Simulation summary

Sc4ZrNi5 (space group P4/mmm); PET-MAD-S 1.6 (machine-learned potential); average volume per atom: 15.8 A^3/atom
C6H18BGaO (space group P2_1/c); HSE06+D3; a-axis lattice constant: 11.12 angstrom; b-axis length: 7.607 angstrom; c lattice constant: 12.22 angstrom; volumetric mass density: 1.339 g/cm^3; nearest-neighbor distance averaged over all atoms: 1.155 angstrom; cell angle beta (conventional cell): 116.3 °; vs measured: a = 11.531, b = 7.647, c = 12.552 Å (single crystal, 190 K, single-crystal X-ray diffraction, on the paper's own axes)
Li2BaCrO4 (space group I-42m), on the lattice of Li2SrCrO4; hybrid DFT (HSE06); polycrystalline shear modulus in the Voigt-Reuss-Hill approximation: 34.44 GPa; Hill-averaged Young's modulus: 94.77 GPa; elastic stiffness coefficient c11: 192.9 GPa; elastic stiffness coefficient c12: 100.7 GPa; elastic stiffness coefficient c13: 90.29 GPa; elastic stiffness coefficient c33: 197.6 GPa
β-BaCu2S2, -0.75% uniaxial strain along [110]; GLLB-SC; calculated minimum direct energy gap: 2.086 eV; vs measured: unstrained BaCu2S2 (α, Pnma): band gap 2.3 eV